[r2SCAN] TaFe2P2 (P-3m1, no. 164): volume = 13.1 Å³ per atom
[PBEsol] Mg3P2O8 (Cmce, no. 64), (001) biaxial strain, ε = +1%: theoretical smallest direct gap = 5.175 eV
[CAM-B3LYP] alpha-Al4SiC4: theoretical band gap = 5.17 eV [lab value: band gap 2.5 eV (hexagonal wurtzite-type Al4SiC4, phase modulated spectroscopic ellipsometry)]
[optPBE-vdW] BaMoSe3 (P6_3/mmc, no. 194): volume = 26.5 Å³ per atom
[SevenNet-l3i5 (machine-learned potential)] YSc4GaN6 (P2/m), +4.5% uniaxial strain along [100]: volume = 12.2 Å³ per atom
[PET-OMat-S (machine-learned potential)] TaNbSe8 (P422): volume = 22.9 Å³ per atom
[MACE-MPA-0 (machine-learned potential)] Pd3Ni3Cd2 (Pmmm, no. 47): volume = 14.9 Å³ per atom
[vdW-DF2] VWGe4 (C2/m, no. 12), (100) biaxial strain, ε = -0.8%: volume = 16.7 Å³ per atom
[r2SCAN] Nb3MnSi2Sn2 (P-6m2, no. 187), lattice fixed to that of Nb3TiSi2Sn2: mean distance to the nearest neighbour = 2.570 Å, mean distance from the Mn site to its 3 nearest neighbours = 2.374 Å
[TM] WB4 (Immm, no. 71): theoretical band gap = 0.00 eV
[r2SCAN] CdSn4Se5 (I4/m, no. 87), +1.5% (001) biaxial strain, out-of-plane dimension fixed (remark: doubtful: the cells may differ in a second way, such as a distortion that only some of them made, so their differences needn't come from the stated change): energy relative to the unstrained cell = 6.379 meV/atom, mean in-plane stress, positive in tension = 1.804 GPa
[PBEsol] Ca2ZnGe (Fm-3m, no. 225), lattice fixed to that of Ca2ZnSn: shear modulus (Hill average) = 25.80 GPa, Young's modulus (Hill average) = 59.08 GPa, elastic constant C11 = 60.97 GPa, elastic constant C12 = 11.11 GPa, elastic constant C44 = 26.40 GPa, Poisson's ratio (Hill average) = 0.145